Simulation summary

When a neutral Ag vacancy defect (VAg) in Hf2AgLaO6 (Pmn2_1, No. 31) (40-atom cell) is calculated with r²SCAN, the net spin moment of the cell is 1 μB and the largest spin moment on one atom is 0.146 μB. When a sheet of NbWS2Se2 (Cm) (2 layers) is calculated with PBE+D3(BJ), the density of states within about 0.2 eV of the Fermi level is 0.614 states/eV per atom. When NbTaLi2O6 (R-3, No. 148) is calculated with MS2, the theoretical smallest direct gap is 3.056 eV. When the SnNb2S (010) surface (Imm2, No. 44) (3.5 Å film) is calculated with GGA-PBEsol (remark: doubtful), the work function is 4.84 eV. When a sheet of δ-GaSe (P63mc) (1 layer) is calculated with HSE06@PBE, the electron affinity is 3.34 eV. As measured, GaSe (phase not stated) has an electron affinity of 3.35 eV. We ran PET-OMat-S (machine-learned potential) on a neutral Si vacancy defect (VSi) (site 2 of 2) in NiIrSi2 (Pmn2_1, No. 31) (32-atom cell, from the pure elements) and found that its formation energy is 2.56 eV. We ran HSE06@PBE on the (010) surface of InGaN2 (Pmc21) (5.9 Å film) and found that its theoretical band gap is 1.73 eV. In experiments on In0.5Ga0.5N (alloy, wurtzite, P63mc), the band gap is 1.75 eV (film, 295 K, optical absorption). When the (001) surface of InBi (P4/nmm) (9.7 Å film) is calculated with GGA-PBEsol, the mean distance to the nearest neighbour is 3.051 Å, the distance between the film's outermost nuclei is 8.506 Å and the shortest distance between two atoms is 3.029 Å. When the fluorite-type lutetium dihydride (111) surface (5.8 Å film) is calculated with r²SCAN+D3(BJ) (remark: doubtful: it includes the strain energy of another functional's geometry), the surface energy is 1.16 J/m2. When a neutral Ni-on-Si antisite (NiSi) in nickel disilicide (I4/mcm, No. 140) (under +0.8% of biaxial strain in the (001) plane, 24-atom cell, Si-rich) is calculated with GGA-PBE (remark: doubtful: it includes the strain energy of another functional's geometry), the formation energy is 0.05 eV. We ran GGA-PBEsol on a free-standing 2D crystal of In2SbI (remark: doubtful) and found that its ionization energy is 4.55 eV. When the δ-tungsten mononitride (11-20) surface (5.7 Å film) is calculated with revPBE (remark: doubtful: it includes the strain energy of another functional's geometry), the surface energy is 1.64 J/m2. We ran HSE06@PBE on MgCdS2 (P3m1) and found that its theoretical smallest direct gap is 3.095 eV. When lithium calcium germanate (I-42m, No. 121) is calculated with HSE06@PBE, the theoretical smallest direct gap is 6.189 eV. We ran HSE06@PBE on the (110) surface of zinc-blende GaP (F-43m) (7.8 Å film) and found that its theoretical band gap is 1.96 eV. In experiments on bulk GaP (zinc-blende, F-43m), the band gap is 2.3 eV (indirect). We ran GGA-PBEsol on Ti2MoWSi8 (C222) and found that its volume is 13.5 Å³/atom. When a neutral Ta vacancy defect (VTa) in NbTaO5 (Pm, No. 6) (28-atom cell, from the pure elements) is calculated with GGA-PBEsol, the formation energy is 17.36 eV. When a neutral Zr vacancy defect (VZr) in a sheet of zirconium disulfide (36-atom cell) is calculated with GGA-PBEsol, the height between the outermost atoms is 3.983 Å, the mean outward shift of the defect site's first shell of neighbours is -0.295 Å and the largest shift of a host atom is 0.784 Å. We ran GGA-PBE on Te substituting for As (next to 1 Al and 3 Ga) in Ga2AlAs3 (Imm2) (under +0.75% of biaxial strain in the (001) plane, 1 in 15) and found that its theoretical widest gap near the Fermi level is 0.831 eV and its theoretical gap between filled and empty levels is 0.000 eV. We ran SevenNet-l3i5 (machine-learned potential) on ZnPbPF (P4/nmm, No. 129) and found that its bulk modulus is 68 GPa. When FeCoB (Ima2) is calculated with WC, the density of states within about 0.4 eV of the Fermi level is 0.838 states/eV per atom, the spin polarisation near the Fermi level is -29.35 % and the largest spin moment on one atom is 1.915 μB. We ran GGA-PBE on the Nb2GeS (010) surface (Imm2, No. 44) (6.9 Å film) (remark: doubtful: it includes the strain energy of another functional's geometry) and found that its surface energy is 2.10 J/m2. We ran DFT-LDA on a sheet of SnPtSe4 and found that its ionization energy is 5.59 eV. When a Fe-on-Ga substitution (FeGa) in zinc-blende gallium arsenide (1 in 16) is calculated with SCAN, the net spin moment of the cell is 5 μB and the largest spin moment on one atom is 3.554 μB.